## Ga3AlP4 in R3m, no. 160, biaxial ε_∥ = +2.4%, (0001) plane
PBE results
cell volume per atom: 21.6 Å³/atom

## strontium stannate in Imma, no. 74, +1.6% [100] uniaxial strain
PET-OMat-S (machine-learned potential) results
cell volume per atom: 13.9 Å³/atom
measured: unstrained SrSnO3 (Pnma): volume 13.07 Å³/atom (diffraction)

## silicon disulfide in Pa-3, no. 205
PBE+D3(BJ) results
cell volume per atom: 15.3 Å³/atom
measured: SiS2 (I-42d): volume 21.34 Å³/atom (diffraction)

## ζ-niobium pentoxide
LDA results
cell volume per atom: 11.6 Å³/atom
measured: volume 11.91 Å³/atom (diffraction)

## SnSiO4 in P2, -1.6% biaxial strain in the (100) plane
PBEsol results
cell volume per atom: 13.7 Å³/atom

## wurtzite gallium phosphide in P63mc, no. 186, -1.6% [0001] uniaxial strain
MACE-MPA-0 (machine-learned potential) results
cell volume per atom: 20.8 Å³/atom
measured: unstrained GaP (F-43m): volume 20.24 Å³/atom (diffraction)

## titanium diselenide in P42/nmc, no. 137
PBEsol results
cell volume per atom: 20.6 Å³/atom
measured: TiSe2 (P-3m1): volume 21.60 Å³/atom (diffraction)

## TiWO5 in Pm, no. 6
r²SCAN results
cell volume per atom: 13.0 Å³/atom

## Ta2CrSi6 in C222, no. 21
PBE results
cell volume per atom: 13.8 Å³/atom

## In3AlSb3As in Pmmm, no. 47
LDA results
cell volume per atom: 24.9 Å³/atom

## willemite-II Si3N4 in I-43d, at 12 GPa
TPSS results
cell volume per atom: 9.3 Å³/atom
measured: Si3N4 (P63/m) at ambient pressure: volume 10.40 Å³/atom (295 K, diffraction)

## β-GaAlO3 in C2/m, no. 12, biaxial ε_∥ = +3.6%, (010) plane
RPBE results
cell volume per atom: 11.3 Å³/atom

## TiTaC2 in P63mc, no. 186
PET-MAD-S 1.6 (machine-learned potential) results
cell volume per atom: 12.6 Å³/atom

## manganese metastannate in R3c, no. 161, biaxial ε_∥ = -4.5%, (0001) plane
PET-OMat-S (machine-learned potential) results
cell volume per atom: 11.8 Å³/atom
measured: unstrained MnSnO3 (R-3): volume 12.02 Å³/atom (diffraction)

## TaNbAs2 in Imm2, no. 44, biaxial ε_∥ = +1%, (001) plane
LDA results
cell volume per atom: 16.9 Å³/atom

## Al2PAs in R3m, no. 160, +0.5% [0001] uniaxial strain
GFN1-xTB (tight binding) results
cell volume per atom: 21.5 Å³/atom